Calculated properties

zinc-blende HgSe (space group No. 216)
functional: vdW-DF2
lattice constant a: 6.485 Å
lab value: a = 6.085 Å (zincblende, 300 K)

CrB-type ZrNi
functional: DFT (LDA)
lattice constant a: 3.236 Å
lattice constant b: 9.778 Å
lattice constant c: 3.972 Å
lab value: a = 3.262, b = 9.972, c = 4.103 Å (orthorhombic Cmcm, 300 K, powder XRD, on the paper's own axes)

lawsonite (CaAl2Si2O7(OH)2·H2O) (space group No. 63)
functional: r2SCAN+D3
lattice constant a: 5.799 Å
lattice constant b: 8.791 Å
lattice constant c: 13.101 Å
lab value: a = 5.852, b = 8.797, c = 13.126 Å (296 K, diffraction, on the paper's own axes)

ICl (space group P21/c)
functional: rVV10
lattice constant a: 11.672 Å
lattice constant b: 4.330 Å
lattice constant c: 11.984 Å
cell angle β: 117.68 degrees

CsCl-type HfRh
functional: DFT (r2SCAN)
lattice constant a: 3.254 Å
lab value: a = 3.227 Å (experimental value quoted from Pearson's Handbook)

hexagonal Sc3In
functional: HSEsol
lattice constant a: 6.336 Å
lattice constant c: 5.187 Å
lab value: a = 6.421 Å (Ni3Sn type)

trigonal Mg3Sb2
functional: vdW-DF-cx
lattice constant a: 4.563 Å
lattice constant c: 7.226 Å
lab value: a = 4.58, c = 7.24 Å (La2O3 type)

tetragonal Ni2B (space group No. 140)
functional: revTPSS
lattice constant a: 4.918 Å
lattice constant c: 4.198 Å
lab value: a = 4.99, c = 4.245 Å (CuAl2 type (C16), X-ray diffraction)